Computed values

| compound | symmetry | system | method | remark | calculated bandgap energy [eV] | experimental value |
|---|---|---|---|---|---|---|
| tetragonal Fr2CuCl5 | P4/mmm, #123 | - | HSE06 | - | 0.00 | - |
| TiNiSi4 | F222 | - | WC | - | 0.00 | - |
| Ti4N5 | I4/m | +3.6% shear strain between [110] and [001] | optB88-vdW | - | 0.00 | - |
| monoclinic RbAg2AuS2 | C2/c, #15 | - | HSE06 | - | 2.79 | - |
| orthorhombic AgGaSe2 | Fdd2, #43 | - | B3LYP | - | 1.62 | AgGaSe2 (chalcopyrite, I-42d): band gap = 1.8 eV (298 K) |
| rhombohedral Zn3In2Se6 | R3, #146 | +2.25% uniaxial strain along [11-20], other dimensions held | HSE06 | - | 1.86 | - |
| Y5P4Sb | R-3m | -1.5% biaxial strain in the (10-10) plane | v2-sregTM | - | 0.00 | - |
| Pt3Cu2 | R-3m | - | WC | - | 0.00 | - |
| monoclinic Na2SiS3 | C2/m, #12 | - | HSE12s | - | 3.42 | - |
| tetragonal LiAlSe2 | I-42d, #122 | -2.4% uniaxial strain along [100], other dimensions held | DD-RSH-CAM | - | 4.53 | unstrained LiAlSe2 (Pna21): band gap = 3.6 eV (powder, optical band gap) |
| 2H-CuCrO2 | - | spins 90° spiral | HSE06 | - | 3.18 | CuCrO2 (R-3m): band gap = 3.2 eV |
| rhombohedral ordered Hg0.4Cd0.6S0.6Te0.4 | R3m, #160 | - | SCAN0 | - | 0.57 | - |
| Zr2SnS3Se3 | P3m1 | - | HSE06 | - | 0.87 | - |
| CdHgZn4S6 | P3m1 | - | evGW0@r²SCAN | - | 1.90 | - |
| Ni8Bi2P | Immm | - | r2SCAN | - | 0.00 | - |
| orthorhombic CO2 | Pbcn, #60 | - | SCAN0 | - | 9.40 | - |
| monoclinic ordered Mg0.5Zn0.5SnTe2 | P2/m, #10 | - | LDA | - | 0.00 | - |
| orthorhombic SrAg2GeO4 | I222, #23 | - | TPSS | - | 0.00 | - |
| monoclinic Pb7SnS6Se2 | P2/m, #10 | +3% biaxial strain in the (100) plane, other dimensions held | PBE0 | doubtful: the k-points may have missed a band edge, or a crossing of bands | 1.35 | - |
| Au2ScInS4 | P2221 | - | r2SCAN | - | 1.32 | - |
| orthorhombic ZnIn2SnSb4 | Amm2, #38 | - | BLYP | - | 0.00 | - |
| delafossite LaCuO2 | R-3m, #166 | -1.6% biaxial strain in the (10-10) plane | r2SCAN | - | 2.54 | - |
| Sn4S2SeTe | R3m | - | HSE06 | - | 0.35 | - |
| monoclinic Ba2CaB2Se6 | C2/m, #12 | - | N12 | - | 1.71 | - |
| trigonal MnFe2Co4Pt2 | P3m1, #156 | +2% biaxial strain in the (0001) plane | rev-vdW-DF2 | - | 0.00 | - |
| rhombohedral AgCuCl6 | R-3, #148 | - | HSE06 | doubtful | 0.34 | - |
| trigonal ordered In0.5Ga0.25Al0.25P | P3m1, #156 | - | B3PW91 | - | 1.96 | In0.5Ga0.25Al0.25P (alloy, F-43m): band gap = 2.25 eV (disordered alloy, at direct-indirect crossover composition) |
| tetragonal Ba2Fe2OSe2Cl2 | I4/mmm, #139 | - | HSE06 | doubtful | 1.87 | - |
| TaW2CN2 | P3m1 | - | PBEsol | - | 0.00 | - |
| wurtzite GaP | P63mc | - | HSE06 | - | 2.17 | GaP (P63mc): band gap = 2.19 eV (nanostructure, film, 10 K, photoluminescence excitation) |
| RbKBrI | P4/mmm | +0.8% biaxial strain in the (110) plane | PBEsol | - | 3.96 | - |
| tetragonal MnAu5Sb | P4/mmm, #123 | - | LDA | - | 0.00 | - |